Computed values

compound; space group; functional; remark; formation energy per atom [eV atom⁻¹]; measured
Nb1 O4 V1; C2/m, monoclinic; PBEsol; -; -2.61; -
Mg2RhIn; Cmcm; SevenNet-0 (machine-learned potential); -; -0.36; -
LiNbO3-type TiNiO3; -; r2SCAN; not the ground state; -2.51; TiNiO3 (R-3): formation enthalpy -1202 kJ/mol (298 K, Kubaschewski's thermochemical tables)
Mg1 O3 Sn2; Pmn21, orthorhombic; HSE06; -; -1.57; -
HfTiInAl; I4/mmm; r2SCAN; -; -0.35; -
Cu3 Mo2 Pt6 W1; Cmmm, orthorhombic; OFR2; doubtful: it includes the strain energy of another functional's geometry; -0.29; -
keatite (SiO2); P43212, tetragonal; revTPSS; doubtful: it includes the strain energy of another functional's geometry; -2.82; SiO2 (phase not stated): formation enthalpy -910.9 kJ/mol (298 K)
BiSbSSe2; Pm; r²SCAN+D3(BJ)+SOC; -; -0.30; -